- TiNbAu in P4/nmm, at 4 GPa: SevenNet-l3i5 (machine-learned potential) (remark: without LO-TO splitting) highest Γ-point phonon frequency 218 cm-1
- TiCoPdGa in I-4m2, at 4 GPa: GGA-PBEsol (remark: without LO-TO splitting) highest Γ-point phonon frequency 291 cm-1
- Rb2K2Sr3CaBi4 in Fmm2, orthorhombic: MACE-MPA-0+D3(BJ) (machine-learned potential) (remark: without LO-TO splitting) highest Γ-point phonon frequency 158 cm-1
- GaAl2As3 in C2221, orthorhombic: PET-OMAD-S (machine-learned potential) (remark: without LO-TO splitting) highest Γ-point phonon frequency 369 cm-1
- YZnAs in P-6m2, hexagonal: PET-OMat-S (machine-learned potential) (remark: without LO-TO splitting) highest Γ-point phonon frequency 232 cm-1
- Pb5HgS6 in P-3m1, trigonal: SevenNet-l3i5 (machine-learned potential) (remark: without LO-TO splitting) highest Γ-point phonon frequency 240 cm-1
- LaYSc2Au4In4 in C2/m: PET-OMAD-S (machine-learned potential) (remark: without LO-TO splitting) highest Γ-point phonon frequency 194 cm-1
- Ta3Pd in Cmmm: DFT-LDA (remark: without LO-TO splitting) highest Γ-point phonon frequency 192 cm-1
- LaAlGe in I41md: GGA-PBEsol (remark: without LO-TO splitting) highest Γ-point phonon frequency 358 cm-1; vs measured: highest zone-centre phonon 353 cm⁻¹ (body-centred tetragonal, single crystal, 300 K, polarised Raman)
- ordered PtGe0.5Si0.5 in Fm-3m, cubic: GGA-PBEsol (remark: without LO-TO splitting) highest Γ-point phonon frequency 192 cm-1
- SrO4 in C2/c, monoclinic: SevenNet-0 (machine-learned potential) (remark: doubtful: it relaxed to a cell whose proportions differ from the given one's by over 8%; without LO-TO splitting) highest Γ-point phonon frequency 1100 cm-1
- SnSb2Te4 in R-3m, rhombohedral: rVV10 (remark: without LO-TO splitting) highest Γ-point phonon frequency 153 cm-1; vs measured: highest zone-centre phonon 160.9 cm⁻¹ (Raman scattering)